{"compound": "MnCoGe", "space_group": "P63/mmc", "experiment": "ordered moment = 2.4 μB (hexagonal Ni2In-type, for Mn, NMR)", "method": "hybrid DFT (HSE06)", "mean density of states in a window of roughly ±0.2 eV centred on EF [states/eV per atom]": 0.218, "spin polarization around the Fermi energy [%]": 3.23, "maximum site-projected spin moment [μ_B]": 3.768}
{"compound": "PdSnSe2", "space_group": "R-3m, No. 166", "system": "(11-20) slab, thickness t = 7.9 Å", "method": "r2SCAN+SOC", "workfunction [eV]": 4.61}
{"compound": "La2AuP2O", "space_group": "C2/m", "method": "DFT (r2SCAN)", "atomic volume [Å3/atom]": 21.2}
{"compound": "Rh3Zn", "space_group": "I4/mmm", "system": "neutral Zn vacancy, 32-atom cell", "method": "HSE12s", "mean density of states in a window of roughly ±0.4 eV centred on EF [states/eV per atom]": 0.618}